rhombohedral ordered K0.5Na0.5Cl (space group R-3m)
functional: RPBE
formation energy: -1.8 eV per atom

orthorhombic YZnSn (space group Ima2), on the lattice of LaZnSn
functional: AM05
density of states within about 0.2 eV of the Fermi level: 0.506 states/eV per atom

MnRuO3 (space group R3c), +2% biaxial strain in the (0001) plane
functional: PBE
density of states within about 0.2 eV of the Fermi level: 0.417 states/eV per atom
spin polarisation near the Fermi level: 97.50 %
largest spin moment on one atom: 3.105 μB
energy relative to the unstrained cell: 4.307 meV/atom
mean in-plane stress, positive in tension: 3.278 GPa

cubic LaPt4In (space group F-43m), +1% biaxial strain in the (001) plane, other dimensions held
functional: PW91
density of states within about 0.2 eV of the Fermi level: 0.459 states/eV per atom

wurtzite AlSb
functional: RPBE
volume: 31 Å³ per atom
lab value: AlSb (F-43m): volume = 28.86 Å³/atom (diffraction)

monoclinic MgSnSi2O7 (space group C2), +1.12% shear strain between [001] and [010]
functional: HSE06@PBE
calculated smallest direct gap: 5.090 eV

rhombohedral GeSb2Te4, on the lattice of SnSb2Te4
functional: rev-vdW-DF2
mean distance to the nearest neighbour: 3.037 Å
mean distance from the Ge site to its 6 nearest neighbours: 3.034 Å

ilmenite TiFeO3 (space group R-3), -1.2% biaxial strain in the (0001) plane
functional: MACE-MPA-0 (machine-learned potential)
volume: 11 Å³ per atom
lab value: unstrained TiFeO3 (R-3): volume = 10.53 Å³/atom (diffraction)

orthorhombic Sr3ZrHfTiO9 (space group Amm2), +1.5% biaxial strain in the (100) plane
functional: r²SCAN
calculated smallest direct gap: 3.304 eV

Y2Sc2InN5 (space group R3m), +1.5% biaxial strain in the (0001) plane, other dimensions held
functional: PBEsol
hole mass (harmonic mean over directions): 0.606 m_e
energy relative to the unstrained cell: 7.859 meV/atom
mean in-plane stress, positive in tension: 6.550 GPa

trigonal ordered InAs0.5Sb0.5 (space group P3m1)
functional: PBEsol
lowest optical phonon at the zone centre (negative if imaginary): 33.27 cm⁻¹

tetragonal GeSi5 (space group I-4m2)
functional: PBEsol
volume: 20 Å³ per atom

Pb2SnTiO6 (space group Fm-3m), at 3 GPa
functional: r2SCAN+SOC
bulk modulus: 195 GPa

monoclinic Sr2MnGa3O8 (space group P21)
functional: r²SCAN
largest spin moment on one atom: 3.620 μB

tetragonal ordered Ga0.5Al0.5As (space group P-4m2), -1.5% biaxial strain in the (001) plane
functional: LDA
calculated smallest direct gap: 1.036 eV

YCl3 (space group P63/m), -0.8% uniaxial strain along [0001]
functional: PBEsol
energy relative to the unstrained cell: 0.143 meV/atom
uniaxial stress, positive in tension: -0.283 GPa

A15 V3Ge (space group Pm-3n)
functional: PBE
density: 6.888 g/cm³
mean distance to the nearest neighbour: 2.457 Å
lattice constant a: 4.773 Å
mean distance from the Ge site to its 12 nearest neighbours: 2.668 Å
lab value: a = 4.785 Å (polycrystal, X-ray powder diffraction)

YIn4N5 (space group I4/m)
functional: PBE
density: 7.650 g/cm³
mean distance to the nearest neighbour: 2.307 Å
lattice constant a: 7.461 Å
lattice constant c: 4.822 Å
mean distance from the In site to its 6 nearest neighbours: 2.369 Å

monoclinic ordered TiReSe3.5Te0.5 (space group Pm)
functional: PBE+D3(BJ)
density of states within about 0.4 eV of the Fermi level: 0.463 states/eV per atom

trigonal ordered Hg0.25Mg0.75S0.5Se0.5 (space group P3m1), -1% biaxial strain in the (11-20) plane
functional: GW (G0W0 from PBE)
calculated smallest direct gap: 1.913 eV

Ba2PbTi3O9 (space group P-3m1)
functional: PBEsol
formation energy: -2.9 eV per atom

tetragonal ordered Sn0.5Si0.5O2 (space group I-4m2)
functional: PBE
calculated band gap: 2.1 eV

cubic Sr2CaMoO6 (space group Fm-3m)
functional: PBEsol
shear modulus (Hill average): 38.08 GPa
Young's modulus (Hill average): 103.8 GPa
elastic constant C11: 264.1 GPa
elastic constant C12: 57.77 GPa
elastic constant C44: 16.57 GPa

tetragonal MnFeNi6 (space group P4/mmm)
functional: LDA
density of states within about 0.2 eV of the Fermi level: 0.863 states/eV per atom
spin polarisation near the Fermi level: -26.44 %
largest spin moment on one atom: 3.099 μB